Formula	Space group	System	lab value	Theory	Remark	Highest zone-center phonon frequency [cm-1]
magnesium antimonate (MgSb2O6)	P-421m	-	-	MACE-MPA-0 (machine-learned potential)	without LO-TO splitting	765
zabuyelite (lithium carbonate)	C2/c	(001) biaxial strain, ε = +0.8%	unstrained Li2CO3 (C2/c): highest zone-centre phonon 1468 cm⁻¹ (powder, ATR infrared spectroscopy)	PBEsol	without LO-TO splitting	1475
Co2IrTa	P4/mmm	-	-	LDA	without LO-TO splitting	249
zinc-blende AlAs	F-43m	-3% biaxial strain in the (001) plane, other dimensions held	unstrained AlAs (zinc blende, F-43m): highest zone-centre phonon 363 cm⁻¹ (Raman)	PBE	without LO-TO splitting	374
CuRu	Pm-3m	same cell size and shape as NiCu	-	PBEsol	without LO-TO splitting	339
SnZrO4	Cmmm	same cell size and shape as GeSnO4	-	SevenNet-l3i5 (machine-learned potential)	without LO-TO splitting	935
Ga2InSb3	P3m1	-	-	PET-OMAD-S (machine-learned potential)	without LO-TO splitting	207
Sr2ZrTiO6	P4/mmm	-	-	MACE-MPA-0 (machine-learned potential)	without LO-TO splitting	782